Calculated properties

We ran DFT-PBE on a neutral vanadium-on-Ta antisite in orthorhombic TaNbVN<sub>3</sub> (No. 38) (30-atom simulation cell) and found that its electronic density of states near the Fermi level (within about 0.4 eV) is 0.169 states/eV per atom. We ran DFT-r2SCAN on a Sn<sub>Ti</sub> center in rhombohedral TiZrCN (No. 160) (14.3% Sn doping) and found that its electronic density of states near the Fermi level (within about 0.4 eV) is 0.286 states/eV per atom. When a Cd<sub>Mn</sub> center in trigonal manganese(II) telluride (No. 164) (1-in-18 replacement) is calculated with DFT-PBE, the electronic density of states near the Fermi level (within about 0.4 eV) is 0.406 states/eV per atom, the spin polarization near E<sub>F</sub> is -0.95 %, the M<sub>tot</sub> per cell is 4.848 Bohr magnetons and the maximum spin magnetic moment on a single atom is 3.907 Bohr magnetons. When rock-salt tin monoarsenide is calculated with DFT-r2SCAN, the electronic density of states near the Fermi level (within about 0.4 eV) is 0.337 states/eV per atom, the arithmetic mean of the Voigt and Reuss shear moduli is 36.36 GPa, the VRH Young's modulus is 93.45 GPa, the c<sub>11</sub> is 151.7 GPa, the c<sub>12</sub> is 32.85 GPa and the c<sub>44</sub> is 25.88 GPa. We ran rev-vdW-DF2 on trigonal Ga<sub>4</sub>Al<sub>2</sub>N<sub>5</sub>P (No. 156) and found that its electronic density of states near the Fermi level (within about 0.4 eV) is 0.055 states/eV per atom. We ran DFT-PBE on NiO (Fm-3m) (remark: not the ground state) and found that its electronic density of states near the Fermi level (within about 0.4 eV) is 0.583 states/eV per atom, its spin polarization near E<sub>F</sub> is -12.37 % and its maximum spin magnetic moment on a single atom is 1.450 Bohr magnetons. Experimentally, it has an ordered moment of 1.77 μB (rocksalt (cubic), antiferromagnetic, for Ni). We ran DFT-r2SCAN on monoclinic copper(II) metasilicate (No. 8) and found that its electronic density of states near the Fermi level (within about 0.4 eV) is 0.237 states/eV per atom, its spin polarization near E<sub>F</sub> is -84.09 % and its maximum spin magnetic moment on a single atom is 0.649 Bohr magnetons. We ran SCAN on Pb substituting for Cu in CuAlTe2 (R-3m) (1 in 7) (remark: doubtful) and found that its electronic density of states near the Fermi level (within about 0.4 eV) is 0.288 states/eV per atom.